Calculated properties

Task: estimate the r2SCAN+D3(BJ)-ATM result for a neutral Cu interstitial in NaSb3F10 [P63] (28-atom cell).
Answer: computed widest DOS gap near the Fermi level EF 1.040 eV and computed E_LUMO − E_HOMO 0.593 eV
Measurements on undoped NaSb3F10 (P63) find an optical gap of 5.0 eV (at an unstated temperature).

Q: What does PBEsol give for GeSi3 [Cm]?
A: The computed widest DOS gap near the Fermi level EF is 0.271 eV and the computed E_LUMO − E_HOMO is 0.271 eV.

Q: What does RPBE give for Al3As2Sb [P3m1]?
A: The computed widest DOS gap near the Fermi level EF is 0.889 eV and the computed E_LUMO − E_HOMO is 0.889 eV.

Task: estimate the mBJ result for a substitutional N impurity at the O site (4-fold site) in orthorhombic ordered Sn0.5Si0.5O2 [Cmmm] (with 12.5% nitrogen).
Answer: computed widest DOS gap near the Fermi level EF 3.779 eV and computed E_LUMO − E_HOMO 3.779 eV

Q: What does HSE06 give for trigonal K2NaCl3 [P-3m1]?
A: The computed widest DOS gap near the Fermi level EF is 6.556 eV and the computed E_LUMO − E_HOMO is 6.556 eV.

Task: estimate the HSE06 result for a neutral Cl vacancy defect in beta-magnesium chloride [P-3m1] (biaxially strained by +1% in the (0001) plane, cell of 72 atoms).
Answer: computed widest DOS gap near the Fermi level EF 3.829 eV, computed E_LUMO − E_HOMO 1.794 eV, total spin moment per cell 1 μ_B and maximum local spin moment 0.033 μ_B
As measured, undoped MgCl2 (R-3m) has a band gap of 7.5 eV (estimated from Cl K X-ray emission and absorption spectra).

Task: estimate the r2SCAN result for a substitutional Se impurity at the I site (next to 6 Na) in cubic ordered K0.25Na0.75I [Pm-3m] (sublattice concentration 1/16).
Answer: computed widest DOS gap near the Fermi level EF 3.753 eV

Q: What does r2SCAN+rVV10 give for Sb substituting for Pb (site 1 of 5) in Zn3Pb5O8 [P4mm] (1 in 10)?
A: The computed widest DOS gap near the Fermi level EF is 0.491 eV and the computed E_LUMO − E_HOMO is 0.000 eV.

Q: What does PBE0@PBE give for orthorhombic ordered GaP0.25As0.75 [Pmm2]?
A: The computed widest DOS gap near the Fermi level EF is 2.239 eV and the computed E_LUMO − E_HOMO is 2.239 eV.
As measured, GaP0.25As0.75 (alloy, F-43m) has a band gap of 1.72 eV (film, photoluminescence).

Q: What does HSE06@PBE give for a neutral Te interstitial in trigonal Zn3SSeTe [P3m1] (supercell of 36 atoms)?
A: The computed widest DOS gap near the Fermi level EF is 1.242 eV and the computed E_LUMO − E_HOMO is 1.242 eV.

Q: What does HSEsol give for a neutral Se interstitial in trigonal HfSSe [P3m1] (biaxially strained by +1.5% in the (0001) plane, cell of 27 atoms)?
A: The computed widest DOS gap near the Fermi level EF is 1.418 eV and the computed E_LUMO − E_HOMO is 1.418 eV.

Task: estimate the HSE06 result for Ge substituting for Ga (next to 1 Ga and 3 S) in GaAlSeS [P3m1] (1 in 8).
Answer: computed widest DOS gap near the Fermi level EF 0.702 eV and computed E_LUMO − E_HOMO 0.000 eV

Q: What does LDA give for a substitutional Ge impurity at the Ga site (site 4 of 4) in δ-gallium selenide [P6_3mc] (sublattice concentration 1/24)?
A: The computed widest DOS gap near the Fermi level EF is 0.295 eV and the computed E_LUMO − E_HOMO is 0.000 eV.
In the lab, GaSe (P63mc) shows a band gap of 3.0 eV (film, 2 layers, 77 K, scanning tunnelling spectroscopy).

Task: estimate the PBEsol result for a neutral Mg-on-Ti antisite (site 1 of 2) in rhombohedral MgNiTi2O6 [R3] (supercell of 40 atoms) (remark: doubtful: the moment doesn't fit the electron count, so bands are partly filled on this k-mesh).
Answer: computed widest DOS gap near the Fermi level EF 0.484 eV and computed E_LUMO − E_HOMO 0.000 eV

Q: What does r2SCAN0 give for rhombohedral BiSbSe2Te [R3m]?
A: The computed widest DOS gap near the Fermi level EF is 1.683 eV and the computed E_LUMO − E_HOMO is 1.683 eV.
Experiment gives BiSbSe2Te (phase not stated) a band gap of 0.3 eV (single crystal, approximate, bulk gap of topological insulator).

Q: What does r2SCAN give for a neutral P-on-Al antisite (next to 4 P) in trigonal Ga4Al2P3As3 [P3m1] (supercell of 36 atoms)?
A: The computed widest DOS gap near the Fermi level EF is 0.294 eV and the computed E_LUMO − E_HOMO is 0.294 eV.